Crystal; Symmetry; Theory; Remark; V/N [A^3/atom]; experimental value
Cu2La2AsP; C2/m; PBEsol; -; 20.0; -
Li2BaSrP2; C2/m; SevenNet-0 (machine-learned potential); -; 24.0; -
InCuTe2; Fdd2; PBEsol; -; 29.6; InCuTe2 (I-42d): volume = 29.33 Å³/atom (diffraction)
ZnLi2GeS4; C2; PBEsol; -; 19.7; ZnLi2GeS4 (Pc): volume = 19.84 Å³/atom (296 K, diffraction)
NiCrP; Pnma; SevenNet-l3i5 (machine-learned potential); not the ground state; 11.4; -
CuIn; P4/mmm; HSE06; -; 17.5; -
Al2La8Ge; C2/m; r2SCAN; -; 31.3; -
ScYTe; P4/nmm; PET-OMat-S (machine-learned potential); -; 25.2; -
AlLaCa2N; Cmmm; HSE06; -; 24.7; -
Ag2InYBa2S2Se4; C2/m; r2SCAN; -; 25.8; -
MnB; Cmcm; r2SCAN; -; 8.3; MnB (Pnma): volume = 8.59 Å³/atom (300 K, diffraction)
Sc2YLaO6; Pmn2_1; r2SCAN; -; 12.8; -
Ag7PtPd; P-6; r2SCAN; -; 16.9; -
CuMnLi14O9; P3; PET-OMat-S (machine-learned potential); -; 9.4; -
Cd5SSeTe3; R3m; Stillinger-Weber (force field); -; 30.7; -
Ni4Co2Fe3Mn; Pmm2; PBEsol; doubtful; 10.6; -